First-principles data

BeNiO3 (P6_3/mmc), temperature: 600, bands: hse06, doping: 21 by Boltzmann transport at a constant relaxation time (r2SCAN's bands fitted to HSE06's, with spin-orbit coupling) → Seebeck coefficient at 600 K and an electron concentration of 10²¹ cm⁻³ in the constant relaxation time approximation -172 μV/K, conductivity mass for n-type doping of 10²¹ cm⁻³ at 600 K 1.44 m_e, electron complexity factor at 600 K and n = 10²¹ cm⁻³ 4.2, power factor S²σ at optimal electron doping at 600 K for a relaxation time of 10 fs 57.6 μW/(cm K²), doping-optimised n-type power factor along the most favourable axis at 600 K for a 10 fs scattering time 72.9 μW/(cm K²), peak σS² along the most favorable axis relative to σS² along the least favorable axis at equal n-type doping (600 K) 2.6
ordered In0.25Al0.75Sb (I-42m), temperature: 600, bands: hse06, carriers: electrons, doping: 19 by perturbation theory (r2SCAN) → electronic contribution to the dielectric constant as entered in AMSET 11.1
Ba2CuTeO6 (Cmc2_1) by r2SCAN+U → volume per atom 14.3 Å3/atom; vs experiment: Ba2CuTeO6 (I4/m): volume = 13.50 Å³/atom (diffraction)
BaPd5Sb4(2 1 0) surface (I-4) by PBEsol → surface formation energy 0.60 J m-2